Calculations on HfVSiGe (space group Pmm2, no. 25) with r²SCAN yield a mean density of states in a window of roughly ±0.2 eV centred on E_F of 0.613 states/eV per atom.
With PET-OMat-S (machine-learned potential), we obtain for Ti5Nb2NiSi8 (space group Pm, no. 6) (under biaxial strain of +1% in the (001) plane) a volume of 15 Å3/atom.
With r²SCAN, we obtain for YSc2In2N5 (space group Immm) a static dielectric constant κ of 48.
Calculations on IrNiCu (space group Fmm2, no. 42) with WC yield a mean density of states in a window of roughly ±0.2 eV centred on E_F of 1.329 states/eV per atom, an average electron speed at the Fermi level of 2.759 10⁵ m/s, a spin polarization ratio near the Fermi energy of -21.75 % and a largest local spin magnetic moment μ_spin of 0.520 μ_B.
With PBE, we obtain for NiAs-type MoN (space group P6_3/mmc, no. 194) a formation energy per atom of -0.2 eV atom⁻¹. When MoN (phase not stated) is measured, the formation enthalpy is -70 kJ/mol.
With PET-OMAD-S (machine-learned potential), we obtain for GeSi5 (space group P3m1, no. 156) (at a pressure of 2 GPa) a lowest q = 0 optical phonon frequency ν_opt (minus sign if imaginary) of 74.41 cm-1.
With PET-MAD-S 1.6 (machine-learned potential), we obtain for B2 LiAu a c11 of 53.75 GPa, a c12 of 60.29 GPa and a c44 of 38.71 GPa.
Calculations on ordered AlP0.5As0.5 (space group R3m, no. 160) (same cell size and shape as Ga2PAs) with PET-OMat-S+D3(BJ) (machine-learned potential) yield a lowest q = 0 optical phonon frequency ν_opt (minus sign if imaginary) of 81.65 cm-1.
With PBEsol, we obtain for Ga3PAs2 (space group I-4m2, no. 119) a lowest q = 0 optical phonon frequency ν_opt (minus sign if imaginary) of 70.63 cm-1.
Calculations on PtNi3Ge2Si2 (space group Pm, no. 6) with PBE yield a mean density of states in a window of roughly ±0.2 eV centred on E_F of 0.341 states/eV per atom.
With GLLB-SC, we obtain for ordered Zr0.5Ti0.5O2 (space group P2_1/m, no. 11) (at a pressure of 3 GPa) (remark: doubtful: the cell's symmetry or starting geometry may have kept it from a lower structure) a m_e* of 1.57 m_0.
With PBE, we obtain for Cu2HN (space group R3m, no. 160) a volume of 10 Å3/atom.
Calculations on InGaAs2 (space group Cm) with PBEsol yield an a-axis length of 13.84 Å, a b lattice parameter of 4.162 Å, a lattice constant c of 11.75 Å, a ρ of 5.451 g/cm3 and a nearest-neighbor distance averaged over all atoms of 2.500 Å.
Calculations on ordered Si0.5Ge0.2Sn0.3 (space group R3m, no. 160) (under biaxial strain of -3% in the (0001) plane) with PET-OMAD-S (machine-learned potential) yield a volume of 24 Å3/atom.
Calculations on pyrochlore In2Mn2O7 (AFM, alternating (001) planes) with SCAN yield a largest local spin magnetic moment μ_spin of 2.746 μ_B.
Calculations on RuCo2NiSi8 (space group Cm) (+1.5% shear strain between [010] and [001]) with r2SCAN+rVV10 yield a mean density of states in a window of roughly ±0.4 eV centred on E_F of 0.329 states/eV per atom.
With PBE, we obtain for ZnSiO3 (space group Ibam, no. 72) (under biaxial strain of -2.25% in the (001) plane) a calculated minimum direct band gap of 3.556 eV.
With WC, we obtain for Pt4SiPb3 (space group Pm, no. 6) a mean density of states in a window of roughly ±0.2 eV centred on E_F of 0.385 states/eV per atom.
Calculations on Sr2MgB2O6 (space group C2/m, no. 12) with WC yield a formation energy per atom of -3.0 eV atom⁻¹.
With r²SCAN, we obtain for CoNi3 (space group P6_3/mmc, no. 194) a volume of 11 Å3/atom.
With PBEsol, we obtain for ordered NaBr0.75Cl0.25 (space group Pm-3m, no. 221) (at a pressure of 2 GPa) a static dielectric constant κ of 6.
Calculations on GePb7C7Sn (space group P3m1, no. 156) with MACE-MPA-0 (machine-learned potential) yield a volume of 20 Å3/atom.
Calculations on BaMgHfTiO6 (space group F-43m) with PBE yield a m_e* of 0.35 m_0.
Calculations on NbNi9Ga2 (space group P4/mmm, no. 123) with PBEsol yield a volume of 11 Å3/atom.
Calculations on HfTiGeSi3 (space group C2) (+0.5% uniaxial strain along [100]) with PBEsol yield a longest Ge–X distance (X = first-shell neighbor) of 3.311 Å and an average strain perpendicular to the loading direction of -0.086 %.
With MACE-MPA-0 (machine-learned potential), we obtain for MnSe (space group R-3m, no. 166) (under biaxial strain of +2% in the (0001) plane) a volume of 21 Å3/atom. Experiment gives unstrained MnSe (P63mc) a volume of 24.70 Å³/atom (diffraction).
Calculations on La2YAlO6 (space group Pm, no. 6) with PBE yield a B_0 of 90 GPa.
Calculations on ordered W0.75Mo0.25S2 (space group Pmm2, no. 25) (under biaxial strain of -1.2% in the (010) plane) with LDA yield a calculated energy band gap of 0.7 eV. As measured, W0.75Mo0.25S2 (alloy, P63/mmc) has a band gap of 2.27 eV (1 layer, 300 K, scanning tunnelling spectroscopy).
With HSE06@PBE, we obtain for wurtzite ZnS (space group P6_3mc, no. 186) a calculated energy band gap of 3.5 eV. Experimentally, it has a band gap of 3.91 eV (2H, 2 K, gap at Gamma).
Calculations on Pd6TlBBi (space group P-6) with r²SCAN yield a ρ of 12.10 g/cm3, a nearest-neighbor distance averaged over all atoms of 2.521 Å, an a-axis length of 7.232 Å, a lattice constant c of 3.219 Å and an average distance from the Tl site to its 11 nearest neighbors of 2.898 Å.
With PET-OMAD-S (machine-learned potential), we obtain for CaF2 (space group Fm-3m, no. 225) a Voigt–Reuss–Hill shear modulus of 43.43 GPa, a Young's modulus (Voigt–Reuss–Hill average) of 110.9 GPa, a c11 of 164.7 GPa, a c12 of 41.74 GPa, a c44 of 34.31 GPa and a VRH Poisson's ratio of 0.277. As measured, CaF2 (Fm-3m) has a shear modulus of 42 GPa (cubic, polycrystal, 293 K), a Young's modulus of 110 GPa (295.5 K, Hill average of single-crystal constants), a C11 of 165 GPa (fluorite, single crystal, 298 K), a C12 of 44.96 GPa (single crystal, 273.1 K), a C44 of 34.7 GPa (fluorite, single crystal, 293 K, ultrasonic) and a Poisson's ratio of 0.28 (single crystal, typical value).
With TPSS, we obtain for an ultrathin sheet of Sb2S3 a calculated minimum direct band gap of 1.439 eV.